Calculated properties

crystal & symmetry & case & method & remark & result & experimental value \\
\hline
In2TeSe & R3m & 2D sheet, 1L & PBE+D4 & doubtful & E_vac − E_VBM 5.3 eV & - \\
Mg4P2Se & P4/mmm & - & DFT-LDA & - & lattice parameter a 5.271 angstrom; lattice constant c 5.185 angstrom & - \\
Ga6TeSe2S3 & - & sheet & HSE06@PBE & - & calculated energy band gap 2.6 eV & - \\
Ti3TaSi4 & Pmmm & Nb_Ta, 1 in every 4 substituted & GGA-PBE & - & substitutional energy -0.2 eV & - \\
BiP2V3C6 & - & 2D sheet & DFT-LDA & doubtful: the cell and its end members may not have kept one structure & E_mix (reference: BiVC2 and PVC2 sheets of the same type) -85.50 meV atom⁻¹ & - \\
TiZrHf2O8 & I-4 & - & GGA-PBEsol & doubtful & mean bond length at the Zr site for 4-fold coordination 2.051 angstrom & - \\
β-InSe & P63/mmc & sheet, 2 layers & PBE+D3(BJ) & - & calculated smallest valence-to-conduction band gap at the same k-point 1.103 eV & InSe (P63/mmc): band gap = 1.34 eV (as the energy of the lowest free exciton, at 17 K, by optical absorption, on a single crystal) \\
Ta2WCN2 & Amm2 & (010) surface, 17.5 Å film & GGA-PBEsol & - & D(E) averaged from about 0.2 eV below to about 0.2 eV above E_F 0.263 states/eV per atom & - \\
Pt2Co5Fe3 & P4/mmm & - & MACE-MPA-0 (machine-learned potential) & - & formation energy from the elements 0.0 eV/atom & - \\
Cd2SeTe (11-20) & P3m1 & 9.1-Å-thick slab & HSE06@PBE & - & calculated smallest valence-to-conduction band gap at the same k-point 2.095 eV & - \\
Pb3SiSn4 & Cm & - & vdW-DF-C09 & - & average volume per atom 36 Å³/atom & - \\
Al4As3Sb & R3m & - & GGA-PBE & - & elastic stiffness c13 30.76 GPa; elastic stiffness c33 125.3 GPa; elastic stiffness c44 31.80 GPa; Poisson's ratio from the Hill-averaged bulk and shear moduli 0.254; Vickers hardness (empirical model) 5.458 GPa; longitudinal wave velocity of the polycrystalline aggregate 5.402 km/s & - \\